According to revM11, Sr₂ZnTeO₆ [C2/m] has a theoretical largest Eg near the Fermi energy of 8.976 eV and a theoretical HOMO-LUMO gap of 8.976 eV. In experiments on Sr2ZnTeO6 (C2/m), the band gap is 4.14 eV (powder, 298 K, diffuse reflectance). At the hybrid DFT (HSE06) level, CsK₂Au₃Sb₂ [R3̄m] shows a theoretical largest Eg near the Fermi energy of 1.469 eV and a theoretical HOMO-LUMO gap of 1.469 eV. According to hybrid DFT (HSE06), a C substitutional on Sn (C_{Sn}) (site 4 of 6) in SiSn [Pmm2] (dopant: C, 4.17%) has a theoretical largest Eg near the Fermi energy of 0.267 eV and a theoretical HOMO-LUMO gap of 0.267 eV. According to DD-r2SCANH, cubic La2O3 [Ia-3] has a theoretical largest Eg near the Fermi energy of 5.877 eV and a theoretical HOMO-LUMO gap of 5.877 eV. Experiment gives La2O3 (C-form, Ia-3) an optical gap of 5.6 eV (film, onset of strong absorption, UV absorption edge). According to r2SCAN0, Cr substituting for In in CuInTe2 [I-42d] (1 in 8) has a theoretical largest Eg near the Fermi energy of 0.519 eV, a net spin magnetisation per cell of 2.999 Bohr magnetons and a maximum local spin moment of 3.851 Bohr magnetons. In experiments on undoped CuInTe2 (I-42d), the band gap is 1.0 eV. At the hybrid DFT (HSE06) level, MgB₄ [Pnma] shows a theoretical largest Eg near the Fermi energy of 0.708 eV and a theoretical HOMO-LUMO gap of 0.708 eV. At the DSH level, a Mo substitutional on In (Mo_{In}) in In₂Ge₂O₇ [I4₁/amd] (1/8 substitution) (remark: doubtful) shows a theoretical largest Eg near the Fermi energy of 2.411 eV. Experiment gives undoped In2Ge2O7 (C2/m) a band gap of 4.43 eV. At the hybrid DFT (HSE06) level, InGa6Sb7 [R3m] shows a theoretical largest Eg near the Fermi energy of 0.431 eV and a theoretical HOMO-LUMO gap of 0.431 eV.